Compound & Symmetry & System & expt. & Theory & Remark & Result \\
\hline
NiFe & R-3m & +1.6% biaxial strain in the (0001) plane & unstrained NiFe (tetrataenite, P4/mmm): density = 8.28 g/cm³ & PBE & - & unit-cell edge length a 2.556 angstrom; length of lattice vector c 12.29 angstrom; crystal density 8.207 g cm⁻³; mean NN distance 2.524 angstrom; d$_{min}$(Fe–first shell) 2.524 angstrom; maximum distance from Fe to its first-shell neighbors 2.556 angstrom \\
ordered Sb$_2$S$_{1.5}$Te$_{1.5}$ & - & sheet, biaxial strain ε$_∥$ = +1% & - & PBE+D3(BJ) & - & electron band mass 0.15 m_0 \\
ZnTe & - & uniaxial strain ∥ [110]: +3% & - & PBE+D3(BJ) & - & strain energy per atom 4.218 meV per atom; uniaxial tensile stress (negative in compression) 1.710 GPa \\
AgNiAsBr & R3m & at 3 GPa & - & PBE & - & unit-cell edge length a 3.495 angstrom; length of lattice vector c 21.93 angstrom; crystal density 6.901 g cm⁻³; mean NN distance 2.492 angstrom; d$_{min}$(Ni–first shell) 2.381 angstrom; maximum distance from Ni to its first-shell neighbors 2.556 angstrom \\
Sb & - & sheet & - & PET-OMat-S (machine-learned potential) & - & average in-plane Young's modulus Y$_{2D}$ 27.19 N/m \\
ZrTe$_2$ & P$\bar{3}$m1 & at 4 GPa & - & PBE+D3(BJ) & - & volume change -8.313 % \\
WS3 & Pm-3m & +3% biaxial strain in the (001) plane & - & SevenNet-0 (machine-learned potential) & without LO-TO splitting & highest optical phonon frequency at Γ 274 1/cm \\
ordered Cs$_{0.75}$Rb$_{1.25}$O & R3m & - & - & PBEsol & - & volume per atom 32 A^3/atom \\
BaAl$_2$TiO$_6$ & P4/mmm & - & - & PBE & - & formation energy -2.5 eV atom⁻¹ \\
KYSn$_2$O$_6$ & Amm2 & - & - & LAK & - & formation energy -2.4 eV atom⁻¹ \\
ordered Ga$_{1.5}$Al$_{0.5}$O$_3$ & Cm & uniaxial strain ∥ [010]: -3.6% & Ga1.5Al0.5O3 (alloy, monoclinic beta, C2/m): band gap = 5.15 eV (film, XPS energy loss onset) & HSE06@PBE & - & calculated E$_g$ (direct) 4.467 eV \\
ordered Ge$_{0.2}$Si$_{0.8}$ & R3m & - & - & GFN1-xTB (tight binding) & - & volume per atom 22 A^3/atom \\
ordered CdS$_{0.2}$Se$_{0.4}$Te$_{0.4}$ & R3m & -4.5% (0001) biaxial strain & - & PET-OMat-S (machine-learned potential) & - & volume per atom 30 A^3/atom \\
ordered Sn$_{0.5}$Ge$_{0.5}$Te & Cm & - & - & GW (G0W0 from LDA) & doubtful: the step to a band edge, which was taken from another method's bands, may not hold here & calculated E$_g$ (direct) 0.346 eV \\
corundum-type In$_2$O$_3$ & - & - & - & SevenNet-0 (machine-learned potential) & - & energy relative to the Pbcn phase -20.41 meV per atom \\
Na$_4$RuIrO$_6$ & C2 & - & - & PBE & - & highest spin magnetic moment among all atomic sites 1.201 μB \\
GaSe & - & sheet & - & MACE-MPA-0 (machine-learned potential) & without LO-TO splitting & highest optical phonon frequency at Γ 281 1/cm \\
RbLaIrO$_4$ & I4mm & +2% (100) biaxial strain & - & PBE & - & volume per atom 15 A^3/atom \\
SnSi$_5$ & P3m1 & - & - & PET-MAD-S 1.6 (machine-learned potential) & - & isotropic shear modulus μ (Hill approximation) 44.39 GPa; modulus of elasticity (Hill average) 111.4 GPa; elastic modulus C$_{11}$ 138.8 GPa; elastic modulus C$_{12}$ 45.93 GPa; elastic modulus C$_{13}$ 38.21 GPa; elastic modulus C$_{33}$ 160.3 GPa \\
2H-CuInO$_2$ & - & - & - & PBE & doubtful & average ε$_∞$ 5.443; orientationally averaged refractive index in the long-wavelength limit 2.333 \\
W3MoSe8 & P-6m2 & on the lattice of W3MoS8 & - & PBE0@PBE & - & calculated VBM–CBM gap 1.7 eV \\
ordered Sn$_{0.25}$Ge$_{0.75}$O$_2$ & P2 & - & - & PBEsol & - & electron band mass 0.20 m_0 \\
rhombohedral BaTiO3 & R3m & at 4 GPa & BaTiO3 (P4mm) at ambient pressure: band gap = 3.4 eV (bulk) & HSEsol & - & calculated VBM–CBM gap 3.7 eV \\
ScGa2AlO6 & P-6m2 & - & - & HSE06 & - & calculated E$_g$ (direct) 4.354 eV \\